Simulation summary

ZrTi$_{5}$N$_{6}$ (space group C2/m, monoclinic) was studied in DFT-PBEsol, where its E$_{form}$ equals -1.92 eV per atom.
In the lab, unstrained TiN (Fm-3m) shows a volume of 9.49 Å³/atom (diffraction). rocksalt TiN (-4.5% biaxial strain in the (001) plane) was studied in PET-OMAD-S (machine-learned potential), where its average volume per atom equals 8.6 Å^3/atom.
Within DFT (LDA), Ti$_{3}$Cr$_{3}$S (space group Cm, monoclinic) is found to have a density of states N(E) averaged over approximately E$_{F}$ ± 0.2 eV of 0.775 states/eV per atom.
Within revPBE+D3, Al$_{4}$PSb$_{3}$ (space group Pmm2, orthorhombic) (-1% biaxial strain in the (001) plane) is found to have a harmonic mean of the directional hole effective masses of 0.320 m_e.
AuAg3 (space group Cmmm) (-1.5% uniaxial strain along [001]) was studied in rSCAN, where its density of states N(E) averaged over approximately E$_{F}$ ± 0.2 eV equals 0.249 states/eV per atom.
PbSi$_{3}$C$_{3}$Sn (space group Cm, monoclinic) was studied in DFT-PBEsol, where its E$_{form}$ equals 0.57 eV per atom.
Ca2TaSnO6 (space group P4/mmm) was studied in DFT (LDA), where its ρ$_{calc}$ equals 6.244 g/cm^3, its mean nearest-neighbor separation equals 2.151 angstrom, its unit-cell parameter a equals 5.642 angstrom, its unit-cell edge length c equals 3.975 angstrom and its average Ca-site bond length (12 nearest neighbors) equals 2.818 angstrom.
Sn2CO2 (space group I-4m2) (at 6 GPa) was studied in rSCAN, where its computed E$_{g}$ (direct) equals 0.877 eV.
Within DFT-PBE, beta-Ti (remark: doubtful: the cell is unstable against strain in DFT) is found to have a second-order elastic constant C$_{11}$ of 92.29 GPa, a second-order elastic constant C$_{12}$ of 113.8 GPa and a second-order elastic constant C$_{44}$ of 41.01 GPa.
Experimentally, SiSe2 (phase not stated) has a band gap of 2.4 eV. Within HSEsol, SiSe$_{2}$ (space group P6$_{2}$22, hexagonal) is found to have a computed bandgap of 1.86 eV.
Ta$_{3}$NbC$_{4}$ (space group Cmmm, orthorhombic) was studied in DFT-PBEsol, where its distance from Nb to its farthest first-shell neighbor equals 2.231 angstrom.
A 2D sheet of Sn$_{2}$SSe was studied in LAK, where its harmonic mean of the directional hole effective masses equals 0.208 m_e.
Ga$_{4}$P$_{2}$AsSb (space group Amm2, orthorhombic) (-3% uniaxial strain along [100]) was studied in GFN1-xTB (tight binding), where its E$_{strain}$ equals 6.318 meV per atom and its σ$_{uniaxial}$ (tensile > 0) equals -2.867 GPa.
Within DFT-PBEsol, BCT-ZnO (-0.75% uniaxial strain along [100]) is found to have a lowest q = 0 optical phonon frequency ν$_{opt}$ (minus sign if imaginary) of 38.08 cm^-1.
As$_{2}$Te$_{2}$ClI (space group P3m1, trigonal) was studied in PBE+D3(BJ) (remark: without LO-TO splitting), where its top zone-centre optical mode equals 241 cm^-1.
Within DFT-PBEsol, GaAlPSb (space group Pmm2, orthorhombic) (remark: without LO-TO splitting) is found to have a top zone-centre optical mode of 396 cm^-1.